Calculated properties

TlNbO4 (C2/c) was studied in r2SCAN, where its total magnetic moment per atom equals 0.0 μB/atom. MoBeB (Cmcm) was studied in r2SCAN, where its volume per atom equals 10 Å³ per atom. Within r2SCAN, Co4Ni (R-3m) is found to have a volume per atom of 11 Å³ per atom. chromium disilicide (CrSi2) (I4/mmm) was studied in PBE, where its shear modulus equals 171 GPa and its modulus of elasticity equals 398 GPa. When CrSi2 (P6222) is measured, the shear modulus is 153.3 GPa (single crystal) and the Young's modulus is 347 GPa. laurionite (lead hydroxide chloride) was studied in r²SCAN+rVV10, where its density equals 6.30 g/cm3, its decomposition energy (negative if stable) equals -36 meV atom⁻¹ and its E_coh equals 3.73 eV per atom. Experimentally, it has a density of 6.24 g/cm³ (laurionite). Within PBE, Cs2Ag2SnS4 (Fddd) is found to have an enthalpy of formation of -0.7 eV per atom. RbCo2O4 (P21/m) was studied in r2SCAN, where its density equals 4.95 g/cm3, its decomposition energy (negative if stable) equals -56 meV atom⁻¹, its E_coh equals 4.53 eV per atom and its density of states at the Fermi level equals 0.25 per eV per atom. CuAuBr4 (P31m) was studied in r²SCAN+D4, where its density equals 5.12 g/cm3 and its decomposition energy (negative if stable) equals 82 meV atom⁻¹. Within r2SCAN, α-RuP4 (P21/c) is found to have a density of 4.82 g/cm3, a decomposition energy (negative if stable) of 17 meV atom⁻¹ and an E_coh of 4.48 eV per atom. When RuP4 (P21/c) is measured, the density is 4.86 g/cm³ (r (CdP4 type), 298 K, X-ray density). NaMn2O4 (Pmma) was studied in r²SCAN+U, where its enthalpy of formation equals -2.0 eV per atom. Within PBE, CoBeB (P4/nmm) is found to have a volume per atom of 8 Å³ per atom. Within r2SCAN, Sr2Cu2CoO2S2 (I4/mmm) is found to have an enthalpy of formation of -1.6 eV per atom. Within r2SCAN, RbCrS2 (R-3m) is found to have a volume per atom of 22 Å³ per atom. Within r2SCAN, Ce2Rh2In (P4/mbm) is found to have a B0 of 97 GPa. Within r2SCAN, MgZn2P2 (P-3m1) is found to have a density of 4.17 g/cm3, a decomposition energy (negative if stable) of -28 meV atom⁻¹ and an E_coh of 2.77 eV per atom. Within r2SCAN, U2TcN2 (I4/mmm) (remark: the crystal is unstable) is found to have an energy released on reaction with ice of 3.12 eV per molecule. Within r2SCAN, MoGeSi (I4mm) is found to have a computed bandgap of 0.0 eV. Mn5FeIr4 (I41md) was studied in r2SCAN, where its density equals 13.51 g/cm3, its E_coh equals 5.30 eV per atom and its density of states at the Fermi level equals 0.599 per eV per atom. Within HSE06 (with PBE's spin-orbit coupling added), SrCd2I6 (P-3m1) (gap: HSE06, wavelength: 589, thickness: 500) is found to have a computed band gap indirectness with SOC (E_dir − Eg) of 0.08 eV. Ac2CdTe4 (Fd-3m) was studied in r²SCAN+rVV10, where its shear modulus equals 11 GPa and its modulus of elasticity equals 29 GPa. YNiP (P63/mmc) was studied in r2SCAN, where its shear modulus equals 67 GPa and its modulus of elasticity equals 173 GPa. Within HSE06, MgNiO(OH)F (P3m1) is found to have a volume per atom of 10 Å³ per atom. Within PBE, Heusler LiNi2Sn is found to have a total magnetic moment per atom of 0.0 μB/atom. Within r2SCAN, Cu5Mn4F18 (P21/c) is found to have an enthalpy of formation of -2.3 eV per atom. NaLaTe2 (R-3m) was studied in PBE, where its total magnetic moment per atom equals 0.0 μB/atom. Within r2SCAN, ScZr2TaO8 (I-42m) is found to have a total magnetic moment per atom of 0.0 μB/atom. CrWCl6 (P2/m) was studied in r²SCAN+U+rVV10, where its enthalpy of formation equals -1.3 eV per atom. Within r²SCAN+rVV10, ZnPdF6 (P21/c) is found to have a B0 of 38 GPa. K2Sr2CuO2(CO3)2 (Cmce) was studied in r2SCAN, where its maximum local magnetic moment equals 0.49 μ_B, its Js equals 0.00 T and its energy of the lowest non-ferromagnetic order relative to the ferromagnetic state equals -53 meV per magnetic atom. Within r2SCAN, Cs2ZnMnF6 (Fm-3m) is found to have an enthalpy of formation of -2.9 eV per atom. Within r2SCAN, Ba3LuS4Cl (I4/mcm) is found to have a computed bandgap of 3.2 eV. Within r2SCAN, Au2InSn2 (P63mc) is found to have a density of 10.38 g/cm3, a decomposition energy (negative if stable) of 7 meV atom⁻¹, an E_coh of 3.32 eV per atom and a density of states at the Fermi level of 0.37 per eV per atom.